PET-OMat-S (machine-learned potential) gives Ca$_2$Cu$_8$Sb$_3$As (space group Amm2, no. 38) a Voigt–Reuss–Hill shear modulus of 21.19 GPa, a Hill Young's modulus E$_H$ of 58.21 GPa, a maximum phonon frequency at Γ (simulation cell) of 210.9 cm⁻¹, a formation energy referenced to the P42/mnm phases of CaCu$_4$Sb$_2$ and CaCu$_4$As$_2$ of 3.232 meV/atom, a ν$_{VRH}$ of 0.373 and a polycrystalline longitudinal elastic wave velocity v$_l$ of 3.914 km/s.
DFT (r2SCAN) predicts that the ScAu$_8$Ag$_2$(100) surface (space group C2/m, no. 12) (21.4 Å film) has a ⟨d$_{NN}$⟩ of 2.854 Å, a slab thickness between the outermost nuclei of 20.54 Å and a closest atom–atom distance of 2.772 Å.
DFT (PBEsol) gives arsenic on the germanium site (As$_\text{Ge}$) in SrRu$_2$Ge$_2$ (space group I4/mmm, no. 139) (1 in 10) a density of states within about 0.4 eV of the Fermi energy of 0.519 states/eV per atom.
DFT (PBEsol) predicts that the HfTaAg(110) surface (space group P4/nmm, no. 129) (14.4 Å film) has a work function φ of 4.50 eV.
HISS gives the RuTlF$_6$(11$\bar{2}$0) surface (space group R$\bar{3}$m, no. 166) (15.5 Å film) a maximum site-projected spin moment of 1.971 μB.
hybrid DFT (HSE06) predicts that a neutral yttrium monovacancy (V$_\text{Y}$) in YCuSi (space group P4/nmm, no. 129) (24-atom cell, from the pure elements) (remark: doubtful: it includes the strain energy of another functional's geometry) has an E$_{form}$ of 4.19 eV.
DFT (PBEsol) predicts that a (010)-cut slab of TiNb$_3$Ga$_2$ (about 13 Å thick (on the ordered crystal's own axes), with In for the outermost Ga) has a ⟨d$_{NN}$⟩ of 2.758 Å, an out-of-plane distance between the outermost atoms of 11.43 Å and a distance from a substituted site to the nearest host atom in the film of 2.787 Å.
evGW0@r2SCAN gives tetragonal SrHfO$_3$ a calculated largest E$_g$ near the Fermi energy of 6.176 eV and a calculated ε(lowest unoccupied) − ε(highest occupied) of 6.176 eV. Experimentally, SrHfO3 (cubic perovskite, Pm-3m) has a band gap of 6.1 eV.
DFT (r2SCAN) predicts that a neutral Fe-on-Sb antisite in Ti2FeCoSb2 (space group P-4m2) (24-atom cell, from the pure elements) (remark: doubtful) has an E$_{form}$ of 3.06 eV.
DFT (r2SCAN) gives BaMnAs$_2$O$_8$ (space group C2/m, no. 12) (remark: not the ground state) a maximum site-projected spin moment of 2.595 μB.
HSE06+D3(BJ) gives tin on the antimony site (Sn$_\text{Sb}$) (next to 6 Se) in ScSbSe$_2$Te (space group P1, no. 1) (1 in 6) a substitution energy E$_{sub}$ of -0.16 eV.
DFT (r2SCAN) gives neutral arsenic on the sulfur site (As$_\text{S}$) in a sheet of SiAsS (36-atom cell) an ionization energy of 5.75 eV.
PBEsol+SOC predicts that the MnRuCoSn(110) surface (space group F$\bar{4}$3m, no. 216) (4.3 Å film) has a density of states within about 0.2 eV of the Fermi energy of 1.234 states/eV per atom, a maximum site-projected spin moment of 2.856 μB and a magnitude of the largest atomic orbital magnetic moment of 0.076 μB.
DFT (r2SCAN) predicts that a neutral nickel monovacancy (V$_\text{Ni}$) (site 3 of 3) in CrRh$_2$Ni$_5$ (space group Pbam, no. 55) (32-atom cell) has a density of states within about 0.4 eV of the Fermi energy of 1.280 states/eV per atom, a spin polarization ratio near the Fermi energy of -5.27 % and a maximum site-projected spin moment of 2.288 μB.
DFT (LDA) predicts that Pd$_8$SeS (space group P$\bar{4}$, no. 81) (remark: doubtful: it includes the strain energy of another functional's geometry) has a formation energy referenced to the P$\bar{4}$21c phases of Pd$_4$Se and Pd$_4$S of -0.584 meV/atom.
DFT (LDA) gives the Ra$_2$PdO$_3$(100) surface (space group Immm, no. 71) (7.9 Å film) a density of states within about 0.2 eV of the Fermi energy of 0.255 states/eV per atom.
DFT (PBEsol) predicts that the Heusler MgNi$_2$Sb(110) surface (8.6 Å film) has a work function φ of 4.06 eV.
r2SCAN+rVV10 gives the RbMgCrF$_6$(11$\bar{2}$0) surface (space group P312, no. 149) (7.8 Å film) a magnetic moment per atom of 0.33 μB/atom.
HISS gives a neutral oxygen monovacancy (V$_\text{O}$) (site 3 of 4) in Ag$_3$AsO$_4$ (space group P$\bar{1}$, no. 2) (32-atom cell) a calculated largest E$_g$ near the Fermi energy of 2.647 eV and a calculated ε(lowest unoccupied) − ε(highest occupied) of 2.647 eV. In experiments on undoped Ag3AsO4 (P-43n), the band gap is 1.6 eV (powder).
PET-OMat-S (machine-learned potential) predicts that zinc on the germanium site (Zn$_\text{Ge}$) in hexagonal Mn$_3$Ge (space group P6$_3$/mmc, no. 194) (1 in 6) has a substitution energy E$_{sub}$ of 0.82 eV.
HSE12+SOC predicts that Ru$_8$PbB$_9$ (space group R3m, no. 160) (close pair) (remark: doubtful: it includes the strain energy of another functional's geometry) has a pair interaction energy (negative = attractive) of -3.721 eV.
DFT (r2SCAN) predicts that antimony on the sulfur site (Sb$_\text{S}$) (next to 1 Ag, 1 Ge and 2 Rh) in AgRhGeS$_4$ (space group Imma, no. 74) (1 in 16) (remark: doubtful) has a total magnetic moment per cell of 0.224 μB and a maximum site-projected spin moment of 0.031 μB.
MS1 predicts that tin on the gallium site (Sn$_\text{Ga}$) in Sc$_2$ZrGa$_2$ (space group P4/mbm, no. 127) (1 in 12) has a density of states within about 0.4 eV of the Fermi energy of 1.069 states/eV per atom.
DFT (r2SCAN) predicts that Heusler MnCo$_2$Si (space group Fm$\bar{3}$m, no. 225) has a total magnetic moment per cell of 40 μB and a maximum site-projected spin moment of 3.150 μB. In experiments on it, the ordered moment is 3.57 μB (Heusler, for Mn).
WC predicts that the Zn$_3$Sb$_2$(100) surface (space group P$\bar{1}$, no. 2) (4.2 Å film) has an electron affinity (EA) of 3.21 eV.
DFT (r2SCAN) predicts that Ba2SrFe2PbO9 (space group P-3m1) has a volume per atom of 13.0 Å³ per atom.
hybrid DFT (HSE06) gives Zn substituting for Pd in PdSn5 (space group Fmmm) (1 in 4) (remark: doubtful: it includes the strain energy of another functional's geometry) a substitution energy E$_{sub}$ of 1.57 eV.
OFR2 gives titanium on the hafnium site (Ti$_\text{Hf}$) in HfFeZn$_4$ (space group F$\bar{4}$3m, no. 216) (1 in 4) (remark: doubtful: it includes the strain energy of another functional's geometry) a substitution energy E$_{sub}$ of 0.37 eV.
DFT (r2SCAN) gives aluminum on the cobalt site (Al$_\text{Co}$) in marcasite-type CoSe$_2$ (1 in 8) a substitution energy E$_{sub}$ of -0.58 eV.
hybrid DFT (HSE06) gives Zn2SnS4 (space group P-42m) a median energy of optical excitations of 7.236 eV.
PET-OMat-S (machine-learned potential) predicts that a neutral La interstitial in La4Rh3 (space group I-43d) (28-atom cell, Rh-rich) has an E$_{form}$ of 3.41 eV.
HSEsol predicts that the Ti$_2$Se$_3$(10$\bar{1}$1) surface (space group R$\bar{3}$c, no. 167) (7.8 Å film) has an electron affinity (EA) of 4.53 eV.